Calculated properties

At the BEEF-vdW level, grossular garnet Al₂Ca₃Si₃O₁₂ shows a longitudinal acoustic velocity (v_L) of 8.97 km/s, a shear-wave speed of 5.29 km/s and a Debye temp. of 791 K. As measured, it has a longitudinal speed of sound of 9.33 km/s (from the bulk and shear moduli), a transverse speed of sound of 5.43 km/s (grossular, 298 K, Voigt-Reuss-Hill average) and a Debye temperature of 816 K (single crystal, from elastic constants, mean sound speed from measured single-crystal elastic constants).

At the revTPSS level, rocksalt NbC shows a longitudinal acoustic velocity (v_L) of 8.75 km/s, a shear-wave speed of 5.24 km/s and a Debye temp. of 767 K. Measurements on NbC (Fm-3m) find a Debye temperature of 637 K (NaCl type, 298 K, diffraction, X-ray Debye-Waller factors).

At the r²SCAN+rVV10 level, thiospinel Cr₂MnS₄ shows a longitudinal acoustic velocity (v_L) of 6.11 km/s, a shear-wave speed of 3.12 km/s and a Debye temp. of 394 K.

At the LDA level, TlGaTe2 [I4/mcm] shows a longitudinal acoustic velocity (v_L) of 2.74 km/s, a shear-wave speed of 1.55 km/s and a Debye temp. of 167 K. Experimentally, it has a Debye temperature of 155 K (TlSe type).

At the vdW-DF2 level, corundum-type V₂O₃ [R3̄c, no. 167] shows a longitudinal acoustic velocity (v_L) of 8.06 km/s, a shear-wave speed of 4.33 km/s and a Debye temp. of 654 K. As measured, it has a longitudinal speed of sound of 7.517 km/s (α-Al2O3 type (trigonal), single crystal, 273 K, Hill average, ultrasonic pulse), a transverse speed of sound of 4.058 km/s (α-Al2O3 type (trigonal), single crystal, 273 K, Hill average, ultrasonic pulse) and a Debye temperature of 580 K.

At the vdW-DF-cx level, FeSi2 [Cmce] shows a longitudinal acoustic velocity (v_L) of 8.53 km/s, a shear-wave speed of 5.14 km/s and a Debye temp. of 733 K. When it is measured, the Debye temperature is 640 K (β).

At the BEEF-vdW level, alpha-Sm shows a longitudinal acoustic velocity (v_L) of 3.06 km/s, a shear-wave speed of 1.77 km/s and a Debye temp. of 180 K. In the lab, Sm (R-3m) shows a longitudinal speed of sound of 2.89 km/s, a transverse speed of sound of 1.618 km/s (293 K) and a Debye temperature of 169 K (low-temperature limit).

At the revTPSS level, PtTe [R3̄m, no. 166] shows a longitudinal acoustic velocity (v_L) of 2.88 km/s, a shear-wave speed of 1.48 km/s and a Debye temp. of 169 K.